Task: estimate the SevenNet-l3i5 (machine-learned potential) result for InN (F-43m) (-4.5% biaxial strain in the (110) plane, other dimensions held) (remark: without LO-TO splitting).
Answer: top zone-centre optical mode 485 cm-1
Experimentally, InN (F-43m) has a highest zone-centre phonon of 457 cm⁻¹ (film, Raman scattering).

Task: estimate the DFT (PBEsol) result for Ti2ZrVGe2 (P-4m2) (-1% biaxial strain in the (001) plane) (remark: without LO-TO splitting).
Answer: top zone-centre optical mode 327 cm-1

Q: What does r2SCAN meta-GGA give for MgZrZn intermetallic (P4/nmm) (+3.6% biaxial strain in (001), no Poisson relaxation) (remark: without LO-TO splitting)?
A: The top zone-centre optical mode is 209 cm-1.

Q: What does HSE06 hybrid DFT give for NiRhAl₂ intermetallic (I4̄m2) (remark: without LO-TO splitting)?
A: The top zone-centre optical mode is 359 cm-1.

Q: What does DFT (PBEsol) give for Sr₂FeAuO₆ (strontium iron gold oxide) (R3̄) (remark: not the ground state; without LO-TO splitting)?
A: The top zone-centre optical mode is 550 cm-1.

Q: What does DFT (PBEsol) give for Zr₂Mo₃Ir intermetallic (R3̄m) (+4.5% [112̄0]/[11̄00] shear strain) (remark: without LO-TO splitting)?
A: The top zone-centre optical mode is 309 cm-1.

Q: What does PET-OMAD-S (machine-learned potential) give for MoN (molybdenum nitride) (P6₃/mmc) (biaxial ε∥ = +2.4%, (101̄0) plane) (remark: without LO-TO splitting)?
A: The top zone-centre optical mode is 575 cm-1.

Task: estimate the r2SCAN meta-GGA result for CaMn₂As₂ (calcium manganese arsenide) (P3̄m1) (remark: not the ground state; without LO-TO splitting).
Answer: top zone-centre optical mode 209 cm-1

Task: estimate the HSE12 result for Sc2PN (P4/mmm) (at 3 GPa) (remark: without LO-TO splitting).
Answer: top zone-centre optical mode 469 cm-1

Task: estimate the PET-MAD-S 1.6 (machine-learned potential) result for CsRbAuF₆ (cesium rubidium gold fluoride) (Cm) (+3% biaxial strain in (010), no Poisson relaxation) (remark: without LO-TO splitting).
Answer: top zone-centre optical mode 575 cm-1

Task: estimate the PET-OMat-S+D3(BJ) (machine-learned potential) result for Na3Ag3Sb2 (R-3m) (remark: without LO-TO splitting).
Answer: top zone-centre optical mode 228 cm-1

Q: What does r2SCAN meta-GGA give for Cu₃As (copper arsenide) (Pm3̄m) (remark: without LO-TO splitting)?
A: The top zone-centre optical mode is 337 cm-1.

Task: estimate the HSE06 hybrid DFT result for Ti₂S (titanium sulfide) (P6₃/mmc) (in the Hf₂S lattice) (remark: without LO-TO splitting).
Answer: top zone-centre optical mode 223 cm-1

Task: estimate the DFT (PBEsol) result for V₂Hf₂CN₂ (Imm2) (remark: without LO-TO splitting).
Answer: top zone-centre optical mode 687 cm-1

Q: What does r2SCAN+D3(BJ) give for MgMoN2 (P63/mmc) (remark: without LO-TO splitting)?
A: The top zone-centre optical mode is 804 cm-1.

Task: estimate the PET-OMAD-S (machine-learned potential) result for La₂ScGe₂ (lanthanum scandium germanide) (Immm) (remark: without LO-TO splitting).
Answer: top zone-centre optical mode 223 cm-1

Task: estimate the PET-OMAD-S (machine-learned potential) result for MgCd2HgTe4 (I-42m) (remark: without LO-TO splitting).
Answer: top zone-centre optical mode 243 cm-1

Q: What does DFT (PBEsol) give for FrYSe₂ (francium yttrium selenide) (R3̄m) (uniaxially strained by +1.6% along [112̄0], zero transverse strain) (remark: without LO-TO splitting)?
A: The top zone-centre optical mode is 196 cm-1.

Q: What does EAM (force field) give for MgAg₂Al₂ intermetallic (C2/m) (remark: doubtful: it relaxed to a cell whose proportions differ from the given one's by over 8%; without LO-TO splitting)?
A: The top zone-centre optical mode is 250 cm-1.

Task: estimate the r2SCAN meta-GGA result for NbW intermetallic (Fd3̄m) (uniaxially strained by -3% along [001], zero transverse strain) (remark: without LO-TO splitting).
Answer: top zone-centre optical mode 265 cm-1

Task: estimate the vdW-DF2 result for MgHgGe2As4 (I-4) (+2.4% uniaxial strain along [001]) (remark: without LO-TO splitting).
Answer: top zone-centre optical mode 268 cm-1

Task: estimate the DFT-LDA result for F (P63/m) (at 2 GPa) (remark: without LO-TO splitting).
Answer: top zone-centre optical mode 973 cm-1

Q: What does DFT (PBEsol) give for RbPbIrH₆ (rubidium lead iridium hydride) (P3m1) (remark: without LO-TO splitting)?
A: The top zone-centre optical mode is 2024 cm-1.

Task: estimate the PET-OMAD-S (machine-learned potential) result for Ba₂LaNbO₆ (barium lanthanum niobium oxide) (I4/m) (remark: without LO-TO splitting).
Answer: top zone-centre optical mode 736 cm-1